DFT results

AM05 run on half-Heusler ScNiSb (No. 216) finished: lowest Γ-point phonon frequency excluding acoustic modes (imaginary reported as negative) = 214.9 cm⁻¹
PET-OMAD-S (machine-learned potential) run on Zn6S3SeTe2 (P3m1) finished: formation enthalpy = -0.60 eV per atom
PBEsol run on Ta₆CN₅ (No. 10), 3 GPa finished: mean atomic volume = 10.5 Å³ per atom
rVV10 run on SnTiS2Se2 (P3m1), -1% biaxial strain in the (0001) plane finished: out-of-plane strain ε⊥ for the (0001) orientation = 0.806 %
r2SCAN run on ordered Cd₀.₇₅Zn₀.₂₅Te (No. 8), +3% biaxial strain parallel to (001) finished: theoretical Eg^dir = 1.027 eV
SevenNet-l3i5 (machine-learned potential) run on ordered Ge₀.₂₅Si₀.₇₅O₂ (No. 12), +1.5% biaxial strain parallel to (100) finished: elastic strain energy = 6.023 meV per atom, mean in-plane stress σ∥ (positive = tensile) = 7.648 GPa
PBEsol run on Al₂AgCu (No. 187) finished: Debye temperature (elastic) = 322.2 K
LDA run on Ti2Fe4SnC (P4/mmm), at 5 GPa (remark: without LO-TO splitting) finished: highest optical phonon frequency at Γ = 381 cm⁻¹
LDA run on TaNbN2 (Pmm2), at 15 GPa finished: distance from N to its farthest first-shell neighbor = 2.192 Å, volumetric change = -3.721 %
PBEsol run on WTi₂VS₈ (No. 35), ε_biax = +3.6% in the (001) plane, all other strains zero finished: DOS within ~0.4 eV of EF = 0.608 states/eV per atom, elastic strain energy = 33.34 meV per atom, mean in-plane stress σ∥ (positive = tensile) = 7.448 GPa
PBE run on Rb₆ScAlO₆ (No. 8) finished: electron effective mass m* = 0.42 m0
PBEsol run on Ba₃ZrTi₂O₉ (No. 38) (remark: doubtful) finished: harmonic average of the effective mass of holes over crystal directions = 1.390 m0
r2SCAN run on Cu₂In₃Sn (No. 38), 3 GPa finished: unit cell dimension a = 4.373 Å, unit-cell edge length b = 3.220 Å, length of lattice vector c = 16.98 Å, density = 8.198 g cm⁻³, average nearest-neighbor distance ⟨dNN⟩ = 2.791 Å, distance from Sn to its farthest first-shell neighbor = 3.235 Å
MACE-MPA-0 (machine-learned potential) run on Ni7Al2Sn2 (P-6m2) (remark: without LO-TO splitting) finished: highest optical phonon frequency at Γ = 290 cm⁻¹
PBE run on HfCo₂ (No. 227), 12 GPa finished: DOS within ~0.2 eV of EF = 1.324 states/eV per atom
PBEsol run on Li2PdIn (F-43m) (remark: without LO-TO splitting) finished: highest optical phonon frequency at Γ = 382 cm⁻¹
PET-MAD-S 1.6 (machine-learned potential) run on PbGa (No. 166) finished: mean atomic volume = 26.2 Å³ per atom
GW (G₀W₀@PBE) run on ordered Ga₁.₅Al₀.₅O₃ (No. 8), +3% biaxial strain parallel to (001) finished: theoretical Eg^dir = 4.242 eV [experiment: Ga1.5Al0.5O3 (alloy, monoclinic beta, C2/m): band gap = 5.15 eV (film, XPS energy loss onset)]
PET-OMAD-S (machine-learned potential) run on In₂VPO₈ (No. 38), +3.6% biaxial strain parallel to (001) finished: mean atomic volume = 13.4 Å³ per atom
MS2 run on KF (No. 225) finished: theoretical energy band gap = 6.66 eV [experiment: band gap = 10.8 eV (rock salt, mostly low-temperature values)]
PBEsol run on ordered Hf₀.₅Ti₀.₅Si₀.₅Ge₀.₅ (No. 6) finished: average distance from the Hf site to its 7 nearest neighbors = 2.720 Å
PBE run on CuAu-type In₀.₅Ga₀.₅P (remark: doubtful) finished: relative permittivity εr (electronic contribution, averaged over directions) = 11.66
PBE run on Zr₂Si₃C₃Sn₂ (No. 160) finished: density = 5.137 g cm⁻³, average nearest-neighbor distance ⟨dNN⟩ = 2.139 Å, unit cell dimension a = 3.307 Å, length of lattice vector c = 55.30 Å, average Zr-site bond length (first coordination sphere) = 2.814 Å
HSE06 run on Ge₂Au₂Te₅ (No. 164), in the Ge₂V₂Te₅ lattice finished: theoretical energy band gap = 0.00 eV